HSE06 run on ordered PdSi0.5Ge0.5Se3 (space group Cm) finished: theoretical band gap = 1.75 eV
HSE06 run on MoGe (space group P213) finished: theoretical band gap = 0.00 eV
r²SCAN run on GdAlF6 (space group Fm-3m) finished: theoretical band gap = 6.42 eV
DD-RSH-CAM run on ordered K0.5Rb0.5CaAs (space group P4mm) finished: theoretical band gap = 2.24 eV
r²SCAN+rVV10 run on Ta2Cr2O11 (space group R-3m), sheet, 2 layers finished: theoretical band gap = 2.23 eV
HISS run on strontium orthostannate (Sr2SnO4) (space group Cmce), (110) surface, 5.2 Å film finished: theoretical band gap = 4.32 eV [experimental value: bulk Sr2SnO4 (Cmce): optical gap 4.6 eV (roughly, at an unstated temperature, by optical absorption)]
GGA-PBEsol run on Fe9Ge (space group C2/m), (010) surface, 7.9 Å film finished: theoretical band gap = 0.00 eV
HSE06 run on Ti3Rh2Pt2 (space group C2/m), (001) surface, 6.3 Å film finished: theoretical band gap = 0.00 eV
HSE06 run on Pt (space group Fm-3m), (311) surface, 4.7 Å film finished: theoretical band gap = 0.00 eV [experimental value: bulk Pt (Fm-3m): band gap 0 eV (a metal, no gap)]
GGA-PBEsol run on Rh2Zn (space group I4/mmm), (001) surface, 21.9 Å film finished: theoretical band gap = 0.00 eV
HSE06 run on ScHf2Rh4Zn (space group R-3m), (10-10) surface, 3.9 Å film finished: theoretical band gap = 0.00 eV
HSE06 run on Pd6Ge2S (space group P-62m) finished: theoretical band gap = 0.00 eV
HSE06 run on Cs3K2AgSb2 (space group R-3m), (11-20) surface, 9.3 Å film finished: theoretical band gap = 0.58 eV
HSE06@PBE run on In4Al3GaS6Se2, sheet finished: theoretical band gap = 2.89 eV
r²SCAN+D3(BJ)-ATM run on Y2Pt (space group Pnma), (001) surface, 4.4 Å film finished: theoretical band gap = 0.00 eV
r²SCAN run on Cr4AuGaC2 (space group P-6m2), (11-20) surface, 5.7 Å film finished: theoretical band gap = 0.00 eV
HSE06 run on triiron aluminide (Fe3Al) (space group P63/mmc), (0001) surface, 10.3 Å film finished: theoretical band gap = 0.00 eV [experimental value: bulk Fe3Al (Fm-3m): band gap 0 eV (metallic, no gap)]
vdW-DF3-opt2 run on ordered In0.6Ga0.4P0.8Sb0.2 (space group R3m), (11-20) surface, 8.2 Å film finished: theoretical band gap = 1.12 eV
HSE06 run on perovskite zinc metagermanate (space group Pnma), (001) surface, 5.0 Å film finished: theoretical band gap = 3.26 eV
GGA-PBEsol run on CaCuTeF (space group P4/nmm) finished: theoretical band gap = 1.76 eV
optB86b-vdW run on cadmium bromide (CdBr2) (space group R-3m) finished: theoretical band gap = 2.77 eV
HSE06 run on PtNi3Si4 (space group P21/m), (010) surface, 8.5 Å film finished: theoretical band gap = 0.00 eV
r²SCAN+D3(BJ) run on SrCuZn3 (space group Cmcm), (100) surface, 12.0 Å film finished: theoretical band gap = 0.00 eV
HSE06 run on Y2Sc5N7 (space group C2/m) finished: theoretical band gap = 0.98 eV
HSE12s run on U2W (space group I4/mmm), (100) surface, 8.5 Å film finished: theoretical band gap = 0.00 eV
HSE06+D3 run on ordered In0.5Ga0.5S0.5Te0.5 (space group R3m), isolated sheet, 2 layers finished: theoretical band gap = 1.75 eV
PBEsol+DMFT run on HfCrFeAl (space group F-43m), (110) surface, 4.3 Å film finished: theoretical band gap = 0.00 eV
HSE06 run on Sc3Te4 (space group C2/m), (110) surface, 11.6 Å film finished: theoretical band gap = 0.00 eV
MS-B86bl run on Zr3CoBi (space group P21/m), (100) surface, 13.5 Å film finished: theoretical band gap = 0.00 eV
HISS run on LiScSi2O6 (space group C2/c), (001) surface, 10.1 Å film finished: theoretical band gap = 5.67 eV
GGA-PBEsol run on TiTaSi, (100) film, about 11 Å thick (on the ordered crystal's own axes), with Nb for the outermost Ti finished: theoretical band gap = 0.00 eV
GGA-PBEsol run on Rb2PBr5 (space group I4mm), (100) surface, 15.4 Å film finished: theoretical band gap = 2.36 eV